crystal  space group  system  experimental value  theory  remark  result
Ta2Mo  Fmmm  -  -  DFT-PBEsol  -  electron-phonon resistivity at 300 K 8.8 μΩ-cm
tetragonal CsCuK4O2Se  P4/mmm, #123  -0.75% uniaxial strain along [001]  -  r2SCAN+D3(BJ)-ATM  without LO-TO splitting  highest-frequency Γ mode without LO–TO splitting 650 cm^-1
orthorhombic O3RuY  Pnma, #62  +2.4% biaxial strain in the (010) plane  unstrained O3RuY (Pnma): ordered moment = 0.33 μB (for Ru, 1.7 K, neutron powder diffraction)  hybrid DFT (HSE06)  -  maximum local spin moment 0.699 μ_B; strain energy per atom 15.53 meV/atom; average in-plane stress (σ_xx + σ_yy)/2 (tensile > 0) 8.940 GPa
Ti4RuPd  P4/mmm  -3% biaxial strain in the (001) plane, other dimensions held  -  DFT-PBEsol  -  strain energy per atom 36.18 meV/atom; average in-plane stress (σ_xx + σ_yy)/2 (tensile > 0) -13.55 GPa